RhCu2 (P-3m1) was studied in DFT-PBEsol, where its volume per atom equals 12.2 Å^3/atom.

ThNH (F-43m) was studied in r2SCANh, where its volume per atom equals 14.6 Å^3/atom.

Within r2SCAN+U, FeGe3O8 (Pmmm) is found to have a volume per atom of 9.5 Å^3/atom.

Within DFT-r2SCAN, orthorhombic Sr₂CoO₃Cl (Pmmn) is found to have a volume per atom of 15.6 Å^3/atom. Experiment gives Sr2CoO3Cl (P4/nmm) a volume of 15.22 Å³/atom (diffraction).

Within DFT-PBE, LiBa3Bi2 (I4/mmm) is found to have a volume per atom of 39.1 Å^3/atom.

Within r2SCAN+U, monoclinic LiCo₂F₇ (C2/c) is found to have a volume per atom of 10.8 Å^3/atom.

orthorhombic K₂AgPtO₄ (Cmmm) was studied in DFT-r2SCAN, where its volume per atom equals 14.6 Å^3/atom.

hexagonal CuCN (P6₃mc) was studied in DFT-HSE06, where its volume per atom equals 12.6 Å^3/atom.

Within r2SCAN+rVV10, orthorhombic RaBaI₃ (Cmc2₁) is found to have a volume per atom of 45.9 Å^3/atom.

Within DFT-r2SCAN, WC-type VN is found to have a volume per atom of 8.5 Å^3/atom. When VN (Fm-3m) is measured, the volume is 8.82 Å³/atom (293 K, diffraction).

chalcopyrite-type ZnSiP₂ was studied in HSEsol, where its volume per atom equals 18.7 Å^3/atom.

Within r2SCAN+rVV10, Cs3AgZn2As3 (P-62m) is found to have a volume per atom of 30.6 Å^3/atom.

Within DFT-PBE, orthorhombic Cr₂PtAu (Pmmm) is found to have a volume per atom of 15.1 Å^3/atom.

2H-CuScO₂ was studied in DFT-HSE06, where its volume per atom equals 12.8 Å^3/atom. When it is measured, the volume is 12.79 Å³/atom (250 K, diffraction).

GdMgPd2 (Fm-3m) was studied in DFT-r2SCAN, where its volume per atom equals 19.3 Å^3/atom.

Within r2SCAN+U, rhombohedral NbReO₆ (R3) is found to have a volume per atom of 13.7 Å^3/atom.